C54H58Si2 (P-1): theory against experiment

Volume: calculated: rVV10 9.113 Å³/atom; PET-OMAD-S+D3(BJ) (machine-learned potential) 8.807 Å³/atom | expt.: 9.40 Å³/atom (90 K, diffraction)